{"formula": "spinel ZnIn2O4", "sg": "Fd-3m", "xc": "DFT-HSE06", "calculated least direct gap [eV]": 2.97, "calculated band gap with spin-orbit coupling [eV]": 2.95}
{"formula": "Zr3P", "sg": "P42/n", "case": "(001) surface", "xc": "DFT-r2SCAN", "surface energy [J/m²]": 1.88}
{"formula": "B1 columbium carbide", "xc": "DFT-r2SCAN", "volume [Å³ per atom]": 11.2, "lab value": "volume 11.16 Å³/atom (diffraction)"}
{"formula": "tetragonal In8As7NS32", "sg": "I-4", "xc": "HSEsol", "net moment [μB per atom]": 0.00}
{"formula": "CuIn5S8", "sg": "F-43m", "xc": "r²SCAN+rVV10", "density [g/cm³]": 4.86, "energy above competing phases [meV/atom]": -15, "cohesive energy [eV/atom]": 3.73, "lab value": "Cu0.5In2.5S4 (alloy, spinel, Fd-3m): density 4.85 g/cm³ (X-ray density)"}
{"formula": "orthorhombic Li4Sc2O5", "sg": "Cmmm", "xc": "DFT-HSE06", "calculated least direct gap [eV]": 5.10}
{"formula": "cubic Ni2SiO4 (dinickel orthosilicate)", "sg": "Fd-3m", "case": "neutral O vacancy defect (Vac_O)", "xc": "DFT-r2SCAN", "change of the net moment by a vacancy [μB]": 0.00}
{"formula": "Th5Pb3Ge", "sg": "P63/mcm", "xc": "DFT-r2SCAN", "bulk modulus [GPa]": 79}
{"formula": "triclinic Hf7N8", "sg": "P-1", "xc": "DFT-r2SCAN", "adsorption energy of F by r2SCAN [eV]": -2.665}
{"formula": "lanthanum zirconium oxide pyrochlore(211)", "xc": "DFT-r2SCAN", "semilocal electron affinity [eV]": 1.11, "semilocal ionisation energy [eV]": 5.67}
{"formula": "In3GaO6", "sg": "R-3", "case": "interstitial Li", "xc": "the study of a defect (r²SCAN, against HSE06's band edges)", "defect's formation energy in mid-gap, under the growth that favours it [eV]": 0.14, "interstitial's formation energy in mid-gap, from its element [eV]": -2.30}
{"formula": "tetragonal Zr8Pd3Ag(100)", "sg": "P4/mmm", "case": "slab: large", "xc": "DFT-r2SCAN", "adsorption energy of F by r2SCAN [eV]": -3.03}